With r2SCAN, we obtain for AgZn2GaSe4 (Pc) an atomic volume of 23.8 Å^3/atom.
With r2SCAN+U, we obtain for AlVO4 (No. 2) an atomic volume of 11.8 Å^3/atom.
With r2SCAN+D4, we obtain for ZnPt2Te2 (No. 166) an atomic volume of 21.1 Å^3/atom.
With r2SCAN+rVV10, we obtain for (SF3)(BF4) (No. 159) an atomic volume of 15.3 Å^3/atom. As measured, (SF3)(BF4) (Pnma) has a volume of 13.77 Å³/atom (diffraction).
With r2SCAN, we obtain for YAgO2 (No. 14) an atomic volume of 14.5 Å^3/atom.
Calculations on TlIn3S3 (No. 58) with r2SCAN+rVV10 yield an atomic volume of 25.6 Å^3/atom.
With r2SCAN+rVV10, we obtain for GeBr4 (No. 217) an atomic volume of 39.2 Å^3/atom. Experimentally, GeBr4 (P21/c) has a volume of 34.68 Å³/atom (93 K, diffraction).
With r2SCAN, we obtain for Li2CuSi2 (I41/amd) an atomic volume of 14.1 Å^3/atom.
With r2SCAN+rVV10, we obtain for PtTe (No. 166) an atomic volume of 23.0 Å^3/atom. Measurements on it find a volume of 22.65 Å³/atom (diffraction).
With r2SCAN+rVV10, we obtain for (NO2)MoOF5 (No. 8) an atomic volume of 12.7 Å^3/atom.
With r2SCAN+rVV10, we obtain for HgIn2S4 (No. 227) an atomic volume of 23.1 Å^3/atom. Measurements on it find a volume of 22.57 Å³/atom (diffraction).
Calculations on TaNbSiTe4 (No. 4) with r2SCAN+rVV10 yield an atomic volume of 25.8 Å^3/atom.
Calculations on NaVMo2Se6 (P63/mcm) with r2SCAN yield an atomic volume of 22.8 Å^3/atom.
With r2SCAN+rVV10, we obtain for CsSc(SeO3)2 (No. 62) an atomic volume of 16.7 Å^3/atom. Measurements on CsSc(SeO3)2 (Pnma) find a volume of 17.12 Å³/atom (298 K, diffraction).
With r2SCAN, we obtain for Pd3Pt2In3 (No. 65) an atomic volume of 16.8 Å^3/atom.
Calculations on Ta2ReMn (No. 225) with r2SCAN+rVV10 yield an atomic volume of 15.2 Å^3/atom.
With r2SCAN+rVV10, we obtain for mitrofanovite Pt3Te4 an atomic volume of 23.7 Å^3/atom. Experimentally, it has a volume of 23.21 Å³/atom (diffraction).
With r2SCAN+rVV10, we obtain for SrHfAs2 (No. 166) an atomic volume of 24.3 Å^3/atom.
Calculations on CaYIr3Pt (R3m) with r2SCAN yield an atomic volume of 18.0 Å^3/atom.
With PBEsol, we obtain for Ra4Pt5Cd (No. 12) an atomic volume of 26.5 Å^3/atom.
Calculations on CaLu3CO3 (No. 221) with r2SCAN yield an atomic volume of 13.5 Å^3/atom.
Calculations on Cu2Si2As3P (No. 35) with r2SCAN yield an atomic volume of 19.4 Å^3/atom.
Calculations on Ca2N (No. 60) with r2SCAN yield an atomic volume of 20.9 Å^3/atom. In the lab, Ca2N (R-3m) shows a volume of 24.02 Å³/atom (298 K, diffraction).
With r2SCAN+rVV10, we obtain for CsGaSO3Cl3F (No. 1) an atomic volume of 23.6 Å^3/atom.
With r2SCAN+rVV10, we obtain for LiAgBeSiTe4 (No. 82) an atomic volume of 27.2 Å^3/atom.
With r2SCAN, we obtain for La3MnON4 (No. 140) an atomic volume of 14.6 Å^3/atom.
With HSE06, we obtain for Ba6N2Se3 (No. 167) an atomic volume of 30.6 Å^3/atom.
Calculations on Ti3SnO8 (No. 115) with HSE06 yield an atomic volume of 11.9 Å^3/atom.
Calculations on Ag2ZnGeS4 (No. 121) with r2SCAN yield an atomic volume of 21.4 Å^3/atom.
Calculations on K4Sr3Bi(CO3)4SeF3 (No. 25) with rev-vdW-DF2 yield an atomic volume of 17.1 Å^3/atom.
With r2SCAN, we obtain for ThMn2Ge2 (I4/mmm) an atomic volume of 18.9 Å^3/atom.
Calculations on tiemannite (HgSe) with r2SCAN+D4 yield an atomic volume of 29.2 Å^3/atom. In experiments on it, the volume is 28.07 Å³/atom (diffraction).